Computed values

PBE gives cubic CaMn₄Pd₃O₁₂ in Im3̄, #204 a volume of 10.0 A^3/atom.

r2SCAN+U gives tetragonal Cs₈Mn₅F₂₄ in P4/mmm, #123 a volume of 18.8 A^3/atom.

r2SCAN+U predicts that CeSiBO5 in P31 has a volume of 11.4 A^3/atom. When it is measured, the volume is 11.34 Å³/atom (diffraction).

r2SCAN gives tetragonal Ti₅BeTe₂ in I4/mcm, #140 a volume of 16.9 A^3/atom.

PBE predicts that rock-salt rubidium chloride has a volume of 37.6 A^3/atom. In the lab, it shows a volume of 35.60 Å³/atom (diffraction).

r2SCAN gives tetragonal Hf₃Pt₄Sb₄ in I4̄2m, #121 a volume of 22.9 A^3/atom.

r2SCAN gives cubic KPb₃ in Pm3̄m, #221 a volume of 31.9 A^3/atom.

r2SCAN predicts that cubic Th₂Ru₆BC in Fm3̄m, #225 (spin polarisation off) has a volume of 15.1 A^3/atom.

r2SCAN predicts that cubic MgZrAu₂ in Fm3̄m, #225 has a volume of 18.7 A^3/atom.

PBE predicts that ZrNbF6 in Fm-3m has a volume of 18.8 A^3/atom.

r2SCAN gives trigonal EuMn₂As₂ in P3̄m1, #164 a volume of 22.2 A^3/atom.

r2SCAN+U gives monoclinic CuIn₂TiO₆ in P2₁/c, #14 a volume of 11.1 A^3/atom.

r2SCAN+rVV10 gives triclinic Tl₃AuTeO₅ in P1̄, #2 a volume of 17.1 A^3/atom.

r2SCAN+rVV10 gives TlMoTe in P63/mmc a volume of 26.8 A^3/atom.

r2SCAN gives orthorhombic Ce₃PuO₈ in Cmmm, #65 a volume of 13.3 A^3/atom.

PBE predicts that monoclinic Li₃Ge in C2/m, #12 has a volume of 15.2 A^3/atom.

r2SCAN+rVV10 gives AgInGeSe4 in I-4 a volume of 26.0 A^3/atom.

r2SCAN predicts that orthorhombic NiMnFeCl₆ in Pnn2, #34 has a volume of 20.5 A^3/atom.

r2SCAN+rVV10 gives SrPbF4 in P4/mmm a volume of 16.5 A^3/atom.

r2SCAN+rVV10 gives V2Be2CN2 in R-3m a volume of 7.8 A^3/atom.

r2SCAN predicts that BaCrRuH6 in P42/mmc has a volume of 13.5 A^3/atom.

r2SCAN predicts that tetragonal strontium gallium tantalate in I4/m, #87 has a volume of 12.3 A^3/atom. Experiment gives Sr2GaTaO6 (I4/m) a volume of 12.27 Å³/atom (298 K, diffraction).

r2SCAN gives BaSrThO4 in Cmc21 a volume of 18.2 A^3/atom.

PBE gives KTl2Bi in Fm-3m a volume of 34.2 A^3/atom.